TiSc3O (Pm-3m, cubic), spin-unpolarized
functional: r2SCAN+rVV10
volume: 17.4 Å³ per atom

BeSiAsP (Cc, monoclinic)
functional: r2SCANh
volume: 17.7 Å³ per atom

hexagonal Pd2Si
functional: DFT-r2SCAN
volume: 14.1 Å³ per atom
experiment: volume = 13.94 Å³/atom (diffraction)

RuNbO4 (C2/m), no spin
functional: DFT-r2SCAN
volume: 11.1 Å³ per atom

Sc2AsSe (P63/mmc, hexagonal)
functional: r2SCAN+rVV10
volume: 20.4 Å³ per atom

W2LaRbO8 (C2/m, monoclinic)
functional: DFT-r2SCAN
volume: 14.7 Å³ per atom
experiment: volume = 14.68 Å³/atom (diffraction)

Sn8O8(SO4)7(SeO4) (C2)
functional: r2SCANh
volume: 13.2 Å³ per atom

CdSc3C2 (P63/mmc, hexagonal)
functional: DFT-r2SCAN
volume: 17.2 Å³ per atom

Mo2La2O9 (P1, triclinic)
functional: r2SCAN+rVV10
volume: 14.0 Å³ per atom

SnCdCuAgSe4 (I-4, tetragonal)
functional: r2SCAN+rVV10
volume: 25.8 Å³ per atom

Hf20Si12ON3 (P-31m), no spin
functional: DFT-r2SCAN
volume: 16.1 Å³ per atom

Ca2MgB2O6 (C2/m, monoclinic)
functional: DFT-HSE06
volume: 10.4 Å³ per atom

Al2CaSe4 (Cccm, orthorhombic)
functional: DFT-HSE06
volume: 25.4 Å³ per atom

Ca4S3 (R-3m, rhombohedral)
functional: rev-vdW-DF2
volume: 25.5 Å³ per atom

Mo3KTe3 (P63/m, hexagonal)
functional: r2SCAN+rVV10
volume: 26.5 Å³ per atom

ScF3 (Pm-3m), no spin
functional: r2SCAN+rVV10
volume: 16.3 Å³ per atom
experiment: ScF3 (Pm-3m): volume = 16.15 Å³/atom (300 K, diffraction)

Ba2Sn3S8 (C2/m)
functional: DFT-HSE06
volume: 27.6 Å³ per atom

CdAg2SiTeSe3 (Cm, monoclinic)
functional: r2SCAN+rVV10
volume: 26.5 Å³ per atom

Mg8In7WF40 (C2)
functional: DFT-r2SCAN
volume: 13.1 Å³ per atom

NbMg2N3 (C2/m, monoclinic)
functional: DFT-PBEsol
volume: 10.3 Å³ per atom

elpasolite SmNaCs2F6
functional: DFT-r2SCAN
volume: 19.0 Å³ per atom

TiPdPb18O22 (I4, tetragonal)
functional: HSE06+D3
volume: 17.7 Å³ per atom

orthorhombic Sr2Ge (Pnma, orthorhombic)
functional: DFT-HSE06
volume: 33.9 Å³ per atom
experiment: volume = 33.67 Å³/atom (diffraction)

B2 AlRu (Pm-3m, cubic)
functional: DFT-r2SCAN
volume: 13.2 Å³ per atom
experiment: volume = 13.39 Å³/atom (diffraction)

IrTi3N (Imma, orthorhombic)
functional: DFT-PBEsol
volume: 13.3 Å³ per atom

Co4ThHo (F-43m, cubic)
functional: DFT-r2SCAN
volume: 15.6 Å³ per atom

Ga2La4O (I4/mmm, tetragonal)
functional: DFT-r2SCAN
volume: 27.8 Å³ per atom

rutile RuO2
functional: DFT-r2SCAN
volume: 10.5 Å³ per atom
experiment: volume = 10.45 Å³/atom (diffraction)

P2-CoNaO2 (P63/mmc, hexagonal)
functional: DFT-r2SCAN
volume: 9.3 Å³ per atom

In17Al6SbO36 (P1)
functional: DFT-r2SCAN
volume: 11.9 Å³ per atom

α-TiNBr (Pmmn, orthorhombic)
functional: r2SCAN+D4
volume: 18.4 Å³ per atom
experiment: volume = 18.26 Å³/atom (diffraction)

Pd2MgLi3 (Pmm2, orthorhombic)
functional: r2SCAN+rVV10
volume: 14.7 Å³ per atom